Computed values

| compound | symmetry | functional | volume [Å³/atom] | experiment |
|---|---|---|---|---|
| Tl$_2$TeS$_2$ | Cmc2$_1$ | r2SCAN+rVV10 | 28 | - |
| SrTl$_4$ intermetallic | I4/m | DFT-r2SCAN | 31 | - |
| Cs2Cd(SeO3)2 | R-3m | DFT-HSE06 | 19 | volume 18.52 Å³/atom (298 K, diffraction) |
| bismuth palladium telluride (BiPdTe) | P3m1 | r2SCAN+rVV10 | 26 | - |
| C$_4$H$_2$N$_2$S$_2$ | P-1 | HSE06+D3 | 13 | - |
| LiAgBr2 | P4/mmm | r2SCAN+rVV10 | 23 | - |
| scandium iridium silicide (ScIrSi) | Pnma | DFT-r2SCAN | 16 | - |
| LiBF$_4$ | I4$_1$/a | r2SCAN+rVV10 | 10 | LiBF4 (P3121): volume 12.67 Å³/atom (200 K, diffraction) |